Calculated properties

- N2NbTa [P-6m2, no. 187], V_N^{×} defect, periodic cell with 36 atoms: DFT (LDA) average nearest-neighbor outward relaxation at the defect site 0.009 angstrom, largest atomic shift in the host crystal 0.013 angstrom
- C49-Si2Ti, (0 0 1) slab, 7.1 Å thick film: DFT (PBEsol) (remark: doubtful: it includes the strain energy of another functional's geometry) surface energy σ 1.87 J m-2
- chalcopyrite AlCuS2 [I-42d, no. 122], (1 1 0) slab, 5.7 Å thick film: DFT (PBE) calculated band gap 1.13 eV [experimental value: bulk AlCuS2 (chalcopyrite, I-42d): band gap = 3.5 eV (298 K)]
- Al2O3 [R3m, no. 160], Si_Al defect (6-fold site), 1 out of 14: SevenNet-0 (machine-learned potential) energy of substitution 2.10 eV
- antifluorite K2Te: SCAN volume 45.4 Å³/atom [experimental value: volume = 45.15 Å³/atom (diffraction)]
- NbSSe3W [P3m1, no. 156], As_S defect, 1 out of 4: GFN1-xTB (tight binding) electronic DOS in a window of about ±0.4 eV centered on the Fermi energy 0.641 states/eV per atom
- GeSn [P-3m1, no. 164], (10-10) slab, d_slab = 3.7 Å, hydrogen termination: DFT (PBEsol) calculated band gap 0.39 eV
- As6Cs3In2K9 [Pm, no. 6]: DFT (PBE) average distance between Cs and its 11 nearest neighbours 3.809 angstrom, average distance between K and its 11 nearest neighbours 3.788 angstrom